DFT (PBE) run on KRuO4 in I41/a, No. 88, +3% (110) biaxial strain (remark: doubtful: the average over energy may be far from the value at the Fermi level itself, and can even change the other way) finished: density of states within about 0.4 eV of the Fermi energy = 0.542 states/eV per atom, spin polarization P close to the Fermi level = 55.37 %
DFT (PBE) run on Ta2O5 in Cmmm, No. 65 finished: E − E(Pmm2) = -43.10 meV per atom
DFT (PBEsol) run on HfZr2O6 in P-3m1 finished: orientationally averaged effective hole mass (harmonic average) = 0.706 m_0
SevenNet-l3i5 (machine-learned potential) run on ordered W0.75Mo0.25O3 in P4, No. 75, uniaxial strain ε = -1% along [001] finished: E(ε) − E(0) = 0.850 meV per atom, uniaxial normal stress (compression negative) = -1.999 GPa
DFT (PBE) run on Ni3S2 in R32, No. 155 (remark: without LO-TO splitting) finished: ω_max(Γ) = 342 cm⁻¹; vs lab value: highest zone-centre phonon 351 cm⁻¹ (Raman)
PBE+U run on InCuO in C2/c, No. 15, P = 4 GPa finished: density of states within about 0.4 eV of the Fermi energy = 0.173 states/eV per atom
GLLB-SC run on ordered Ba0.5Ca0.5Hf0.5Ti0.5O3 in I-4, No. 82 (remark: doubtful) finished: orientationally averaged effective hole mass (harmonic average) = 1.559 m_0
DFT (r2SCAN) run on ordered Zr0.25Ti0.75MoSi2 in C2, No. 5 finished: density of states within about 0.4 eV of the Fermi energy = 0.536 states/eV per atom